{"compound": "Sn2SSe", "space_group": "No. 26", "system": "sheet, 2-layer stack", "method": "PBE0@PBE", "theoretical band-gap energy [eV]": 2.03}
{"compound": "fcc Cu", "system": "(111) face, d_slab = 6.2 Å", "observed": "bulk Cu (Fm-3m): band gap = 0 eV (a metal, no gap)", "method": "GGA-PBE", "theoretical band-gap energy [eV]": 0.00}
{"compound": "Hf3VN4", "space_group": "No. 65", "method": "HSE06 hybrid DFT", "theoretical band-gap energy [eV]": 0.00}
{"compound": "Si2CGe", "space_group": "Cm", "system": "(010) surface, 8.6 Å film", "method": "GGA-PBE", "remark": "doubtful: the gap is so narrow that the bands may be crossed or inverted", "theoretical band-gap energy [eV]": 0.10}